{"formula": "cesium copper oxide CsCuO", "sg": "I4/mmm, No. 139", "xc": "r2SCAN+rVV10", "depth of the self-trapped hole's level [eV]": 0.56, "hole self-trapping energy [eV]": 0.188}
{"formula": "MgZrN2", "sg": "R-3m", "case": "neutral N vacancy, N-rich", "xc": "r2SCAN", "formation energy [eV]": 3.74}
{"formula": "chalcopyrite MgSiAs₂", "xc": "G0W0@r2SCAN", "computed band gap by G0W0 [eV]": 2.08, "measured": "band gap 1.83 eV"}
{"formula": "lithium titanium vanadium oxide Li₃TiV₂O₆", "sg": "C2/m, No. 12", "xc": "r2SCAN", "bulk modulus [GPa]": 132}
{"formula": "Ca6Ge2O", "sg": "P21/c", "xc": "r2SCAN", "magnetic moment [μB/atom]": 0.00}
{"formula": "Ba₃Mg₈CdP₈O₃₂", "sg": "P3̄, No. 147", "xc": "r2SCAN0", "computed least direct gap [eV]": 7.60, "density [g/cm³]": 3.38, "energy above competing phases [meV/atom]": 22}
{"formula": "cubic NiP2", "sg": "Pa-3", "case": "(100) surface, no spin", "xc": "r2SCAN", "surface energy [J/m2]": 1.14}
{"formula": "bismuth indium selenide BiInSe₃", "sg": "R3m, No. 160", "xc": "optB86b-vdW", "formation energy [eV/atom]": -0.44}
{"formula": "sodium manganese arsenide Na₂MnAs₂", "sg": "Ibam, No. 72", "case": "(010)-oriented surface", "xc": "PET-MAD, on structures that it relaxed and DFT didn't", "remark": "on (010), next to As, Mn and Na", "barrier to splitting gaseous N2 by a learned potential, which relaxed the structures [eV]": 4.21, "barrier to splitting adsorbed N2 by a learned potential, which relaxed the structures [eV]": 4.27, "transition-state energy for splitting N2 by a learned potential, which relaxed the structures [eV]": 4.207, "energy of N2's fragments side by side by a learned potential, which relaxed the structures [eV]": 2.30}
{"formula": "durangite (NaAlAsO₄F)", "xc": "r2SCAN+rVV10", "shear modulus [GPa]": 65, "Young's modulus [GPa]": 162}
{"formula": "La2Ti2O7", "sg": "Cmc21", "xc": "HSE06", "computed least direct gap [eV]": 4.71, "density [g/cm³]": 5.80, "energy above competing phases [meV/atom]": 8, "measured": "La2Ti2O7 (P21): density 5.6 g/cm³; La2Ti2O7 (monoclinic perovskite, P21): band gap 3.8 eV"}
{"formula": "La2Si5", "sg": "Cmmm", "xc": "r2SCAN+rVV10", "remark": "with most of the surface rearranged", "elongation of the equilibrium shape": 1.06, "flatness of the equilibrium shape": 1.028, "mean surface energy of the equilibrium shape [J/m²]": 0.89, "formation energy of a 5 nm particle [eV per atom]": -0.251, "sphericity of the equilibrium shape": 0.94}
{"formula": "ordered ZnSiAs₁.₅P₀.₅", "sg": "C2, No. 5", "xc": "r2SCAN+D4", "formation energy [eV/atom]": -0.31}
{"formula": "Ti-Sn compound Ti₅Sn₃", "sg": "P6₃/mcm, No. 193", "case": "(0001)-oriented surface", "xc": "r2SCAN", "remark": "on (0001), next to Ti", "barrier to splitting adsorbed H2O in r2SCAN [eV]": 0.41, "energy of H2O's fragments side by side in r2SCAN [eV]": -3.31, "transition-state energy for splitting H2O in r2SCAN [eV]": -0.586}
{"formula": "neodymium bismuth aluminum oxide NdBiAl₂O₆", "sg": "R3, No. 146", "xc": "HSE06", "remark": "4f moments left out", "magnetic moment [μB/atom]": 0.00}
{"formula": "Ca3AlN3", "sg": "P21/c", "xc": "r2SCAN+rVV10", "bulk modulus [GPa]": 105}
{"formula": "magnesium zinc nitride Mg₈ZnN₆", "sg": "P6₃/mcm, No. 193", "case": "point defect B_N", "xc": "r2SCAN, against HSE06's band edges", "defect's deepest level, from the nearer band edge [eV]": 0.82}
{"formula": "Ta-Mo compound Ta₅Mo", "sg": "P4/mmm, No. 123", "case": "(111)-oriented surface", "xc": "r2SCAN", "surface energy [J/m2]": 2.85}
{"formula": "Zr-Cu-Al compound Zr₄CuAl", "sg": "I422, No. 97", "xc": "r2SCAN", "bulk modulus [GPa]": 109}
{"formula": "gallium niobium oxide GaNbO₃", "sg": "C2/m, No. 12", "xc": "HSE06", "formation energy [eV/atom]": -2.11}
{"formula": "La-Ni-Ga compound La₁₂Ni₆Ga", "sg": "Im3̄, No. 204", "xc": "r2SCAN", "volume [Å³/atom]": 27.6}
{"formula": "K2Zn2O3", "sg": "P21/c", "xc": "r2SCAN", "volume [Å³/atom]": 14.8}
{"formula": "cesium silver bismuth sulfide CsAg₂BiS₃", "sg": "P2₁/c, No. 14", "xc": "HSE06 with spin-orbit coupling", "excess of the least direct gap over the band gap by HSE06 with spin-orbit coupling [eV]": 0.09, "narrowing of HSE06's band gap by spin-orbit coupling [eV]": 0.50}
{"formula": "silver magnesium fluoride AgMgF₃", "sg": "R3̄c, No. 167", "xc": "a search for hops corrected in HSE06 (with a learned potential, which alone relaxed some or all structures)", "migration barrier for F by vacancies along the easiest path, by HSE06 [eV]": 0.411}